Au4Cu3Hg (I4/mmm, tetragonal)
functional: PBEsol
density: 15.94 g/cm³
mean distance to the nearest neighbour: 2.712 Å
lattice constant c: 15.46 Å
mean distance from the Hg site to its 12 nearest neighbours: 2.857 Å

Tl2Ga2S3Se (R3m, rhombohedral)
functional: r²SCAN+D3(BJ)
density: 5.939 g/cm³
mean distance to the nearest neighbour: 2.495 Å
lattice constant a: 3.817 Å
lattice constant c: 48.09 Å
mean distance from the Tl site to its 4 nearest neighbours: 2.629 Å

C28H24N2O4Se4 (P-1, triclinic)
functional: HSE06+D3
density: 1.905 g/cm³
mean distance to the nearest neighbour: 1.210 Å
lattice constant a: 4.926 Å
lattice constant b: 11.07 Å
lattice constant c: 12.94 Å
mean distance from the Se site to its 2 nearest neighbours: 1.864 Å

C14H10N4S4 (P-1), at 1 GPa
functional: rVV10
density: 1.792 g/cm³
mean distance to the nearest neighbour: 1.211 Å
mean distance from the S site to its first shell of neighbours: 1.717 Å

Ti3Si4Ge2 (C2, monoclinic)
functional: r2SCAN
density: 5.070 g/cm³
mean distance to the nearest neighbour: 2.585 Å
lattice constant a: 4.780 Å
lattice constant b: 8.275 Å
lattice constant c: 6.643 Å
β of the conventional cell: 90.02 °

Zr2FeIn (P4/mmm, tetragonal)
functional: PBEsol
density: 7.878 g/cm³
mean distance to the nearest neighbour: 2.816 Å
lattice constant a: 3.157 Å
lattice constant c: 7.468 Å
mean distance from the Zr site to its 13 nearest neighbours: 3.006 Å

Sn2TiS3Te3 (P3m1)
functional: r²SCAN+rVV10
density: 5.341 g/cm³
mean distance from the Ti site to its 3 nearest neighbours: 2.449 Å

MgZn3SeTe3 (R3m, rhombohedral)
functional: PBEsol
density: 5.130 g/cm³
mean distance to the nearest neighbour: 2.577 Å
lattice constant a: 4.277 Å
lattice constant c: 41.81 Å
mean distance from the Zn site to its 4 nearest neighbours: 2.610 Å

Ba2CdP2 (Cmc21)
functional: r2SCAN
density: 4.844 g/cm³
mean distance to the nearest neighbour: 2.886 Å
lattice constant a: 4.496 Å
lattice constant b: 17.10 Å
lattice constant c: 8.010 Å
mean distance from the Cd site to its 4 nearest neighbours: 2.762 Å
observed: a = 4.473 Å (single crystal, 200 K, single-crystal X-ray diffraction, on the paper's own axes)

CuFe2Se4 (C2/m)
functional: PBEsol
density: 7.180 g/cm³
mean distance to the nearest neighbour: 2.372 Å
lattice constant a: 12.42 Å
lattice constant b: 3.520 Å
lattice constant c: 5.858 Å
β of the conventional cell: 117.5 °

Co3Pt2 (P-3m1, trigonal)
functional: PBEsol
density: 14.95 g/cm³
mean distance to the nearest neighbour: 2.494 Å
lattice constant a: 2.625 Å
lattice constant c: 21.11 Å
mean distance from the Pt site to its 12 nearest neighbours: 2.722 Å

BaCoRh4P2 (Immm, orthorhombic)
functional: PBEsol
density: 9.096 g/cm³
mean distance to the nearest neighbour: 2.376 Å
lattice constant a: 3.812 Å
lattice constant b: 6.775 Å
lattice constant c: 9.470 Å
mean distance from the Ba site to its 24 nearest neighbours: 3.448 Å

BaCa3Ge4O12 (Pm)
functional: PBEsol
density: 5.662 g/cm³
mean distance to the nearest neighbour: 2.008 Å
lattice constant a: 5.361 Å
lattice constant b: 7.549 Å
lattice constant c: 5.362 Å
β of the conventional cell: 90.32 °

rock-salt NaF (Fm-3m, cubic), +1.6% biaxial strain in the (001) plane
functional: PBEsol
density: 2.743 g/cm³
mean distance to the nearest neighbour: 2.299 Å
shortest distance from F to its first shell of neighbours: 2.299 Å
longest distance from F to its first shell of neighbours: 2.351 Å
strain normal to the (001) plane: -0.648 %
observed: unstrained NaF (Fm-3m): density 2.77 g/cm³

AuSbS (C2/m, monoclinic)
functional: r2SCAN
density: 8.125 g/cm³
mean distance to the nearest neighbour: 2.551 Å
lattice constant a: 11.65 Å
lattice constant b: 3.867 Å
lattice constant c: 6.546 Å
β of the conventional cell: 103.5 °

Ta7Fe (Im-3m, cubic)
functional: r2SCAN
density: 16.11 g/cm³
mean distance to the nearest neighbour: 2.808 Å
lattice constant a: 6.484 Å
mean distance from the Fe site to its 8 nearest neighbours: 2.808 Å